Computed values

In experiments on ScF3 (Pm-3m), the bulk modulus is 60 GPa (powder, high-pressure diffraction in silicone oil). r²SCAN+D3 predicts that ScF3 (Pm-3m) has a B_0 of 100 GPa. Measurements on UB2 (P6/mmm) find a formation enthalpy of -39.3 kcal/mol (298 K). DFT (r2SCAN) predicts that UB2 (P6/mmm) has an enthalpy of formation of -0.60 eV per atom. In experiments on Ni (Fm-3m), a = 3.524 Å (fcc). revPBE+D3 gives gamma-Ni an a of 3.463 Å. When NbCr2 (Fd-3m) is measured, the volume is 14.13 Å³/atom (diffraction). DFT-PBE predicts that cubic Laves phase NbCr2 has an average volume per atom of 14.0 Å³/atom. DFT (r2SCAN) gives 1T-ZrSe2 (P-3m1) an enthalpy of formation of -1.58 eV per atom. In experiments on CdIn2O4 (Fd-3m), a = 9.165 Å (spinel). DFT-PBEsol gives spinel CdIn2O4 an a of 9.188 Å. Experiment gives KI (Fm-3m) a static permittivity of 5.1 (cubic). r²SCAN+D4 predicts that rock-salt KI has a static dielectric constant of 4.9. rVV10 predicts that CsDyZnTe3 (Cmcm) has an enthalpy of formation of -1.08 eV per atom.